Simulation summary

r²SCAN+rVV10 gives Sr2ZrCl8 in C2/c a theoretical bandgap energy of 3.4 eV.

r²SCAN+rVV10 predicts that ThGeO4 in I41/amd has a theoretical bandgap energy of 4.7 eV.

DFT-HSE06 gives ZrNaSbO in P4/nmm a theoretical bandgap energy of 0.4 eV.

r²SCAN+rVV10 gives ThCr2Si2-type Ru2BaAs2 a theoretical bandgap energy of 0.0 eV. In experiments on it, the band gap is 0 eV (metallic, no gap).

DFT-PBE predicts that In3LuCl6 in R3 has a theoretical bandgap energy of 3.5 eV.

DFT-PBE gives K3Sc5O9 in P-3m1 a theoretical bandgap energy of 3.9 eV.

r²SCAN+rVV10 gives AlScMg2Se5 in P-3m1 a theoretical bandgap energy of 0.3 eV.

DFT-r2SCAN predicts that FeLaSrN2 in P4/nmm has a theoretical bandgap energy of 0.0 eV.

DFT-HSE06 predicts that SnRb2O2F2 in I4/mmm has a theoretical bandgap energy of 2.8 eV.

DFT-r2SCAN predicts that Ga2CoSr2O7 in P-421m has a theoretical bandgap energy of 1.2 eV.

DFT-HSE06 gives Nd2TeS2 in P-3m1 (remark: 4f levels left out) a theoretical bandgap energy of 2.4 eV.

DFT-r2SCAN predicts that MgCoRh2 in Fm-3m has a theoretical bandgap energy of 0.0 eV.

an optimally tuned hybrid with spin-orbit coupling predicts that ThLaPN4 in P21/m has a theoretical bandgap energy of 3.4 eV.

DFT-HSE06 gives Tl2GeF6 in Fm-3m a theoretical bandgap energy of 6.0 eV.

DFT-r2SCAN gives LuOCl in Pmmn a theoretical bandgap energy of 5.7 eV.

r²SCAN+rVV10 gives MoCuCl4 in R-3 a theoretical bandgap energy of 1.9 eV.

DFT-HSE06 gives Rb2AsS3 in C2/m a theoretical bandgap energy of 3.0 eV.

DFT-HSE06 predicts that Sr2PN3 in Cmce has a theoretical bandgap energy of 3.4 eV.

DFT-r2SCAN predicts that ErCl3 in P63/m (remark: 4f levels left out) has a theoretical bandgap energy of 4.4 eV.

DFT-r2SCAN gives In4LaBa in P63/mmc (spin-unpolarized) a theoretical bandgap energy of 0.0 eV.

DD-r²SCANH with spin-orbit coupling predicts that Cu3Li5S4 in P-43m has a theoretical bandgap energy of 3.3 eV.

DFT-HSE06 predicts that Cs3Zn4Sb5O18 in R32 has a theoretical bandgap energy of 3.7 eV.

DFT-HSE06 predicts that CaC2 in P3121 has a theoretical bandgap energy of 3.8 eV.

DFT-r2SCAN predicts that Rb2Fe4O7 in P-31m has a theoretical bandgap energy of 1.4 eV.

DFT-r2SCAN predicts that TiLaSrO4 in I4mm has a theoretical bandgap energy of 0.0 eV.

DFT-HSE06 predicts that Ba2BiInTe5 in Cmc21 has a theoretical bandgap energy of 1.4 eV.

r²SCAN+rVV10 gives WICl in P-1 (no spin) a theoretical bandgap energy of 2.0 eV.

DFT-r2SCAN predicts that Bi2Pb2PtPd3 in Cm has a theoretical bandgap energy of 0.0 eV.

DFT-HSE06 gives NaP2N3H2 in P31m a theoretical bandgap energy of 5.8 eV.

DFT-HSE06 predicts that AlCuP2Se6 in R3 has a theoretical bandgap energy of 2.3 eV.

PBE0 predicts that Mg2BO3F in Pnma has a theoretical bandgap energy of 7.3 eV.

r²SCANh gives Mg4P2Po in Fd-3m a theoretical bandgap energy of 2.1 eV.